{"compound": "CoMn3O8Rb", "space_group": "R-3m", "method": "r2SCAN+rVV10", "remark": "the magnetic order is undecided", "largest atomic moment [μB]": 2.54, "magnetisation [T]": 0.56, "lead of parallel spins over the best other order [meV per magnetic atom]": 0.0}
{"compound": "Ba2CrP2", "space_group": "Ibam", "method": "DFT-r2SCAN", "largest atomic moment [μB]": 3.17, "magnetisation [T]": 0.00, "size of the spin polarisation at Fermi level [%]": 0.0, "lead of parallel spins over the best other order [meV per magnetic atom]": -36.2}
{"compound": "MnNi2Ta6", "space_group": "I4/mcm", "method": "DFT-r2SCAN", "largest atomic moment [μB]": 2.00, "magnetisation [T]": 0.00, "size of the spin polarisation at Fermi level [%]": 0.0, "lead of parallel spins over the best other order [meV per magnetic atom]": -32}
{"compound": "manganese(II) carbodiimide", "space_group": "P6_3/mmc", "method": "DFT-HSE06", "largest atomic moment [μB]": 4.28, "magnetisation [T]": 0.00, "lead of parallel spins over the best other order [meV per magnetic atom]": -68}
{"compound": "Na5Fe3O8", "space_group": "Cmm2", "method": "r2SCAN+U", "largest atomic moment [μB]": 3.91}
{"compound": "ScTi2Se4", "space_group": "C2/m", "method": "DFT-r2SCAN", "largest atomic moment [μB]": 0.91, "magnetisation [T]": 0.18, "size of the spin polarisation at Fermi level [%]": 14, "lead of parallel spins over the best other order [meV per magnetic atom]": 5}
{"compound": "BCoMn", "space_group": "Ima2", "method": "DFT-r2SCAN", "largest atomic moment [μB]": 2.80, "magnetisation [T]": 1.71, "size of the spin polarisation at Fermi level [%]": 29, "lead of parallel spins over the best other order [meV per magnetic atom]": 107.6}
{"compound": "GeReF8", "space_group": "Amm2", "method": "r2SCAN+rVV10", "largest atomic moment [μB]": 1.30, "magnetisation [T]": 0.00, "lead of parallel spins over the best other order [meV per magnetic atom]": -176}
{"compound": "Br10Fe2Hf", "space_group": "P-1", "method": "r2SCAN+rVV10", "largest atomic moment [μB]": 3.92, "magnetisation [T]": 0.00, "lead of parallel spins over the best other order [meV per magnetic atom]": -7}
{"compound": "barium monoferrite", "space_group": "C2", "experimental value": "BaFe2O4 (gamma, stuffed tridymite, orthorhombic Cmc2_1, Cmc21): ordered moment 3.74 μB (for Fe, 300 K, neutron powder diffraction)", "method": "r2SCAN+U", "largest atomic moment [μB]": 3.66, "magnetisation [T]": 0.00, "lead of parallel spins over the best other order [meV per magnetic atom]": -319}
{"compound": "FeLaRb8", "space_group": "P-3m1", "method": "DFT-r2SCAN", "largest atomic moment [μB]": 3.05, "size of the spin polarisation at Fermi level [%]": 3}
{"compound": "IrLi4O4", "space_group": "Cm", "method": "DFT-r2SCAN", "remark": "the magnetic order is undecided", "largest atomic moment [μB]": 0.06, "magnetisation [T]": 0.02, "size of the spin polarisation at Fermi level [%]": 7, "lead of parallel spins over the best other order [meV per magnetic atom]": 1}
{"compound": "BiGdRh", "space_group": "F-43m", "method": "DFT-r2SCAN", "largest atomic moment [μB]": 7.12, "magnetisation [T]": 1.19, "size of the spin polarisation at Fermi level [%]": 32, "lead of parallel spins over the best other order [meV per magnetic atom]": 11}
{"compound": "F5MnRb2", "space_group": "Cmc2_1", "experimental value": "F5MnRb2 (P4/mmm): ordered moment 3.3 μB (for Mn, neutron powder diffraction)", "method": "r2SCAN+U+rVV10", "remark": "the magnetic order is undecided", "largest atomic moment [μB]": 3.27, "magnetisation [T]": 0.32, "lead of parallel spins over the best other order [meV per magnetic atom]": 0.0}
{"compound": "AuNa4O6Te", "space_group": "C2/m", "method": "DFT-r2SCAN", "largest atomic moment [μB]": 0.41, "magnetisation [T]": 0.00, "lead of parallel spins over the best other order [meV per magnetic atom]": -70}
{"compound": "B2GdPt3", "space_group": "P6/mmm", "method": "DFT-r2SCAN", "largest atomic moment [μB]": 7.22, "magnetisation [T]": 1.03, "size of the spin polarisation at Fermi level [%]": 21, "lead of parallel spins over the best other order [meV per magnetic atom]": 3}
{"compound": "Ge2LuMn2", "space_group": "I4/mmm", "experimental value": "ordered moment 2.32 μB (polycrystal, for Mn, 2 K, neutron powder diffraction)", "method": "DFT-r2SCAN", "largest atomic moment [μB]": 3.43, "magnetisation [T]": 0.00, "size of the spin polarisation at Fermi level [%]": 0.0, "lead of parallel spins over the best other order [meV per magnetic atom]": -34}
{"compound": "CrCsI4K", "space_group": "I-4m2", "method": "DFT-r2SCAN", "largest atomic moment [μB]": 3.70, "magnetisation [T]": 0.00, "lead of parallel spins over the best other order [meV per magnetic atom]": -1}
{"compound": "Mn2Si3", "space_group": "P-4c2", "method": "DFT-r2SCAN", "largest atomic moment [μB]": 2.45, "magnetisation [T]": 0.37, "size of the spin polarisation at Fermi level [%]": 100, "lead of parallel spins over the best other order [meV per magnetic atom]": 18}
{"compound": "CrHO4Si", "space_group": "Pm", "method": "r2SCAN+U", "largest atomic moment [μB]": 2.36, "magnetisation [T]": 0.00, "lead of parallel spins over the best other order [meV per magnetic atom]": -101}
{"compound": "Cr4Fe8Sc", "space_group": "I4/mmm", "method": "DFT-PBEsol", "largest atomic moment [μB]": 1.08, "magnetisation [T]": 0.52, "size of the spin polarisation at Fermi level [%]": 18, "lead of parallel spins over the best other order [meV per magnetic atom]": 5}
{"compound": "Co5Mn3Te8", "space_group": "P-4m2", "method": "DFT-r2SCAN", "largest atomic moment [μB]": 4.32, "magnetisation [T]": 0.00, "lead of parallel spins over the best other order [meV per magnetic atom]": -160}
{"compound": "MoNaO6Si2", "space_group": "C2/c", "method": "DFT-r2SCAN", "largest atomic moment [μB]": 1.67, "magnetisation [T]": 0.31}
{"compound": "F4LiMn", "space_group": "I4_1md", "method": "r2SCAN+U", "largest atomic moment [μB]": 3.29, "magnetisation [T]": 0.70, "lead of parallel spins over the best other order [meV per magnetic atom]": 3.1}